When tetragonal ordered ScP0.5Sb0.5 (P4/mmm, #123) is calculated with TM, the cell volume per atom is 21.7 A^3/atom. We ran MACE-MPA-0 (machine-learned potential) on ZrGaAl2 (Fmmm) and found that its cell volume per atom is 17.2 A^3/atom. We ran r2SCAN+rVV10 on hexagonal carborundum (P-6m2, #187) (at 2 GPa) and found that its cell volume per atom is 13.2 A^3/atom. In the lab, SiC (51-layer polytype, R3m) at ambient pressure shows a volume of 10.34 Å³/atom (diffraction). When orthorhombic Al3NPAs (Imm2, #44) (-1% biaxial strain in the (001) plane) is calculated with r²SCAN, the cell volume per atom is 16.9 A^3/atom.